DFT results

ZnFeC2O6 (space group R-3)
functional: DFT (PBE)
largest spin moment on one atom: 3.409 μB

HgMnS2 (space group Cm), -0.8% biaxial strain in the (001) plane
functional: RPBE
largest spin moment on one atom: 4.442 μB

ilmenite-type manganese metastannate (space group R-3), (0001) in-plane biaxial strain of -0.75%
functional: DFT-LDA
largest spin moment on one atom: 4.731 μB

iron(II) iodide (FeI2), two-dimensional crystal, +2% in-plane biaxial strain
functional: HSE06 hybrid DFT
remark: not the ground state; doubtful: the run may have ended in a false, metastable or unconverged electronic or spin state
largest spin moment on one atom: 3.591 μB

KFeTe2 (space group C2/c), (010) in-plane biaxial strain of +3%
functional: DFT (PBE)
largest spin moment on one atom: 2.965 μB
energy relative to the unstrained cell: 6.087 meV/atom
mean in-plane stress, positive in tension: 0.900 GPa

L12 TiCo3, under 16 GPa pressure
functional: DFT (PBE)
remark: doubtful
largest spin moment on one atom: 0.007 μB

copper(II) chloride (CuCl2), two-dimensional crystal, uniaxially strained in-plane by +3%, normal to a shortest lattice vector, remaining dimensions unchanged
functional: HSE06 hybrid DFT
largest spin moment on one atom: 0.587 μB

vanadium monoselenide (VSe) (space group Cmcm)
functional: DFT (PBE)
largest spin moment on one atom: 2.697 μB

Li3Fe3TeO8 (space group R-3m)
functional: DFT (PBEsol)
largest spin moment on one atom: 3.743 μB

Mn2PtPd (space group Pmmm)
functional: DFT-LDA
largest spin moment on one atom: 3.343 μB
experiment: Mn2PtPd (L1_0 (CuAu-I type), Pt/Pd disordered, P4/mmm): ordered moment = 4.093 μB (for Mn, 296 K, neutron powder diffraction)

double perovskite strontium nickel molybdate (space group I4/m)
functional: r2SCAN meta-GGA
largest spin moment on one atom: 1.671 μB
experiment: ordered moment = 1.92 μB (for Ni, 2 K, neutron powder diffraction)

LaVNbO6 (space group C2)
functional: r2SCAN meta-GGA
largest spin moment on one atom: 0.980 μB

NaTlMnO2 (space group P21/c)
functional: PBE+U
largest spin moment on one atom: 4.500 μB

BaVCrO4 (space group Pmmn)
functional: PBE+U
largest spin moment on one atom: 2.920 μB

CsTi3VO9 (space group Pmn21)
functional: r2SCAN meta-GGA
largest spin moment on one atom: 0.000 μB

CdMnZnS3 (space group Imm2), -0.75% biaxial strain in the (001) plane
functional: DFT (PBEsol)
largest spin moment on one atom: 3.879 μB
energy relative to the unstrained cell: 0.511 meV/atom
mean in-plane stress, positive in tension: -0.451 GPa